Calculated properties

Li2W2O7 in P-1, +2% biaxial strain in the (001) plane, other dimensions held by HSE06@PBE → theoretical smallest direct gap 5.433 eV [experiment: unstrained Li2W2O7 (P-1): optical gap = 4.03 eV (powder, absorption onset in UV-Vis diffuse reflectance)]
NaLiGa2Se4 in C2221 by B3LYP → theoretical smallest direct gap 3.207 eV
delafossite silver indium oxide in R-3m by PBE+D4 → theoretical smallest direct gap 0.898 eV [experiment: smallest direct gap = 3.0 eV (3-layer polytype, powder, diffuse reflectance)]
BiVC2 in P63mc by DFT (r2SCAN) (remark: doubtful: the gap is so narrow that the bands may be crossed or inverted) → theoretical smallest direct gap 0.518 eV